DFT results

## MoInCsS4 (#216)
r²SCAN results
computed lowest direct bandgap: 1.318 eV

## SnSi2O6 (#21), on the lattice of GeSi2O6
PBEsol results
computed lowest direct bandgap: 3.362 eV

## WSSe, sheet, -0.75% uniaxial strain along a shortest lattice vector
r²SCAN results
computed lowest direct bandgap: 2.008 eV

## Sn2KRbO3 (#166), +1% biaxial strain in the (0001) plane
PBEsol results
computed lowest direct bandgap: 0.956 eV

## GaAl2PAs2 (P3m1), -1% uniaxial strain along [0001]
HSE06@PBE results
computed lowest direct bandgap: 2.223 eV

## Ga2AsSb (#115)
MS2 results
computed lowest direct bandgap: 0.318 eV
measured: GaAs0.5Sb0.5 (alloy, F-43m): band gap = 0.81 eV

## SnO (#31)
MS2 results
computed lowest direct bandgap: 1.935 eV
measured: SnO (P4/nmm): smallest direct gap = 2.27 eV

## VHfO4 (#4), spins alternating (010) planes
PBE results
remark: doubtful: the gap is so narrow that the bands may be crossed or inverted
computed lowest direct bandgap: 0.156 eV

## B1 NaH, +2.4% uniaxial strain along [001], other dimensions held
HSE06@PBE results
computed lowest direct bandgap: 5.744 eV

## GeSi2O6 (#21), +1.6% biaxial strain in the (001) plane
r²SCAN results
computed lowest direct bandgap: 5.473 eV

## GaInO3 (#148), +1.6% biaxial strain in the (0001) plane
GW (G₀W₀@PBE) results
computed lowest direct bandgap: 2.995 eV
measured: unstrained GaInO3 (β-Ga2O3 type, C2/m): band gap = 3.3 eV (approximate)

## Sn4Ge4Te9S3 (#1), -3% uniaxial strain along [100]
HSE06@PBE results
computed lowest direct bandgap: 0.763 eV

## AlGaB2N4 (#187)
PBE0@PBE results
computed lowest direct bandgap: 4.521 eV

## c-ZrO2, at 3 GPa
HSE06 results
computed lowest direct bandgap: 5.418 eV
measured: ZrO2 (monoclinic, P21/c) at ambient pressure: smallest direct gap = 5.3 eV (electron energy loss spectroscopy)

## Re2AuAgO8 (#82)
PBEsol results
remark: doubtful
computed lowest direct bandgap: 1.123 eV

## Ba3Ti2O7 (Fmm2)
r²SCAN+rVV10 results
computed lowest direct bandgap: 2.665 eV